Lu2NiMnO6 (P21/c) by r2SCAN+U → shear modulus G 96 GPa, E 248 GPa
MnNi$_6$AlH (F$\bar{4}$3m), double counting: fixed, kelvin: 600 by PBEsol+DMFT at 600 K with a fixed double counting, paramagnetic → DMFT gap in the paramagnetic phase 0.0 eV, largest persistent on-site moment along one axis in the paramagnetic DMFT solution 3.6 μB, highest DMFT-calculated instantaneous local moment along the quantization axis 3.76 μB
HgTe (Pnma) by r2SCAN+D4 → formation enthalpy -0.10 eV per atom; vs experiment: HgTe (F-43m): formation enthalpy -7.6 kcal/mol (298 K)
NdNbO$_4$ (Cmc2$_1$) by r2SCAN+rVV10 → formation enthalpy -3.38 eV per atom
CuAlSnSe$_4$ (P222) by HSEsol → volume per atom 24.2 Å3/atom
Mg3Ru2 (P4132) by r²SCAN → density 5.53 g/cm3, energy above the lowest-energy combination of other phases -138 meV/atom, cohesive energy 3.68 eV per atom, DOS at E$_F$ 0.36 per eV per atom
NiZrF$_6$ (R$\bar{3}$) by r2SCAN+U → volume per atom 14.3 Å3/atom
GaCrWO$_6$ (P321) by r2SCAN+U → magnetization M 0.00 μB/atom
CeNiC$_2$ (Cc), treated as non-magnetic by r²SCAN → calculated E$_g$ 0.00 eV
MgZr$_5$V$_4$F$_{30}$ (P$\bar{1}$) by r2SCAN+U → shear modulus G 16.6 GPa, E 27 GPa
β-SbO$_2$ by r2SCAN+D3 → magnetization M 0.00 μB/atom
CuFeO(AsO$_4$) (Pnnm) by r²SCAN → magnetization M 0.00 μB/atom
Ni$_2$CoGe (I4/mmm) by r²SCAN → maximum local moment m$_{max}$ 1.69 μB, magnetic polarization J 0.67 T, absolute value of the spin polarization at E$_F$ 3 %, energy advantage of parallel spin alignment over the best alternative arrangement 9 meV per magnetic atom
BaMn3O4 (P63mc) by r2SCAN+U → formation enthalpy -2.13 eV per atom
YCuO$_3$ (R3m) by r²SCAN → density 5.43 g/cm3, energy above the lowest-energy combination of other phases 127 meV/atom, cohesive energy 5.49 eV per atom, DOS at E$_F$ 0.17 per eV per atom
CI$_6$Cl$_3$ (Cm) by HSE → calculated minimum vertical gap between the valence and conduction bands 1.82 eV
rock-salt RbH (Fm$\bar{3}$m) by HSE → formation enthalpy -0.18 eV per atom; vs experiment: formation enthalpy -12 kcal/mol (rock-salt, 298 K)
CuNbO$_3$ (C2/m) by HSE → volume per atom 14.1 Å3/atom; vs experiment: volume 13.54 Å³/atom (diffraction)
Na2PtSe2 (Cmc21) by r2SCAN+rVV10 → density 6.01 g/cm3, energy above the lowest-energy combination of other phases -27 meV/atom, cohesive energy 3.70 eV per atom
FeGaCrO6 (I212121) by GGA-PBE → volume per atom 30.1 Å3/atom
RbTaF$_6$ (P4$_2$/mcm) by r²SCAN → volume per atom 18.5 Å3/atom
Li6MgZrO6 (R3) by HSE → calculated E$_g$ 6.71 eV
CeYSc$_2$O$_6$ (Pmn2$_1$) by r²SCAN → density 5.43 g/cm3, energy above the lowest-energy combination of other phases 11 meV/atom, cohesive energy 7.14 eV per atom
CsMnTe$_2$ (C2/c) by GGA-PBE → density 4.55 g/cm3, cohesive energy 2.93 eV per atom
Ta2BSe2 (P63/mmc) by r2SCAN+rVV10 → magnetization M 0.00 μB/atom
La$_4$Mg$_3$MnNi$_{16}$ (P$\bar{4}$3m) by r²SCAN → magnetization M 0.33 μB/atom
As$_2$Te (P$\bar{3}$m1) by r2SCAN+rVV10 → density 6.16 g/cm3, energy above the lowest-energy combination of other phases 51 meV/atom, cohesive energy 2.83 eV per atom, DOS at E$_F$ 0.05 per eV per atom
Li$_2$CdCl$_4$ (Pc) by r2SCAN+rVV10 → formation enthalpy -1.79 eV per atom
Yb2AlGe2 (P4/mbm) by r²SCAN → shear modulus G 54.6 GPa, E 130 GPa
Mn$_3$Rh$_4$Sb (I4/mmm) by r²SCAN → density 9.87 g/cm3, cohesive energy 4.78 eV per atom, DOS at E$_F$ 0.201 per eV per atom
PbF$_4$ (I4$_1$/amd) by r2SCAN+rVV10 → density 7.30 g/cm3, cohesive energy 3.44 eV per atom; vs experiment: PbF4 (I4/mmm): cohesive energy 3.02 eV per atom (heats of formation); PbF4 (tetragonal, I4/mmm): density 6.7 g/cm³ (298 K)
dreyerite (BiVO$_4$) by r²SCAN → density 6.26 g/cm3, energy above the lowest-energy combination of other phases -64 meV/atom, cohesive energy 5.17 eV per atom; vs experiment: density 6.25 g/cm³ (dreyerite, X-ray)